## GeS2 (Ibam), +2.4% biaxial strain in the (001) plane
r2SCAN+D3(BJ) results
unit cell dimension a: 6.081 Å
length of lattice vector b: 9.130 Å
c lattice constant: 5.852 Å
theoretical density: 2.795 g/cc
⟨d_NN⟩: 2.228 Å
shortest Ge–neighbor distance in the first coordination shell: 2.228 Å
experimental value: unstrained GeS2 (β (low-temperature form)): density 2.99 g/cm³

## WMo₅C₆ (Amm2), -1.5% strain applied along the [001] axis
TPSS results
V/N: 10.3 Å³/atom

## BaSnO₂ (P4mm), keeping the PbSnO₂ lattice
rev-vdW-DF2 results
electron band mass: 0.36 m₀

## WZ indium monoarsenide
r²SCAN results
remark: doubtful: the gap is so narrow that the bands may be crossed or inverted
computed band gap: 0.14 eV
experimental value: InAs (wurtzite, P63mc): band gap 0.48 eV (nanostructure, 10 K, polarized photocurrent spectroscopy)